DFT results

* Mo2Nb2Se6TeS (space group P3m1): PBE+rVV10L (remark: doubtful: it includes the strain energy of another functional's geometry) energy of mixing from NbMoSe3Te and NbMoSe3S in the P3m1 structure 2.791 meV/atom
* PdSe (space group P63/mmc), (10-10) surface, 6.6 Å film: DFT-PBEsol density of states within about 0.2 eV of the Fermi level 0.493 states/eV per atom
* 1T-platinum diselenide, neutral Pt-site vacancy (VPt), 27-atom host supercell: DFT (LDA) density of states within about 0.4 eV of the Fermi level 0.306 states/eV per atom
* SnSi5 (space group P3m1), (11-20) surface, 6.0 Å film, hydrogen-capped: DFT-PBEsol ionization energy 4.8 eV
* Mg14SiGeN12 (space group I222): BLYP hole mass (harmonic mean over directions) 1.221 m_e
* θ-CuAl2 (space group I4/mcm), Li substituting for Cu (LiCu), on 1 of 8 sublattice sites: rVV10 density of states within about 0.4 eV of the Fermi level 0.341 states/eV per atom
* orthorhombic germanium selenide, 2D sheet, number of layers: 1: rev-vdW-DF2 electron affinity 3.5 eV; vs lab value: GeSe (Pnma): electron affinity = 4.27 eV (ionisation energy less the band gap)
* zirconium ditelluride (ZrTe2) (space group C2/m): DFT-PBEsol volume 29 Å³/atom
* AsSbBrCl2I3, sheet: DFT (r2SCAN) lattice constant a 7.492 Å, lattice constant b 7.547 Å, mean distance to the nearest neighbour 2.519 Å, height between the outermost atoms 3.521 Å, mean distance from Cl to its nearest neighbour 2.222 Å, mean distance from Br to its nearest neighbour 2.397 Å
* (100) AgSrSeF surface (space group P4/nmm), 8.4-Å-thick slab: DFT-PBEsol ionization energy 3.8 eV
* rhombohedral gallium fluoride, Cd substituting for Ga (CdGa), on 1 of 8 sublattice sites: DFT-PBEsol net spin moment of the cell 1 μB, largest spin moment on one atom 0.174 μB
* NaKGe7 (space group P3m1): PET-OMAD-S (machine-learned potential) volume 21 Å³/atom
* BiSb3Se3Te3 (space group Cm): PBE0@PBE calculated smallest direct gap 0.783 eV
* half-Heusler NbRuSb (space group F-43m): DFT (r2SCAN) lattice constant a 6.162 Å, density 8.965 g/cm³, mean distance to the nearest neighbour 2.668 Å, shortest distance between two atoms 2.668 Å; vs lab value: a = 6.137 Å (experimental value quoted from Evers et al.)
* wurtzite InAs (space group P63mc), (11-20) surface, 4.4 Å film: DFT-PBE electron affinity 3.5 eV; vs lab value: InAs (F-43m): electron affinity = 4.9 eV
* (100) Ga4InAs5 surface (space group I-4), 9.1-Å-thick slab: DFT (LDA) electron affinity 4.2 eV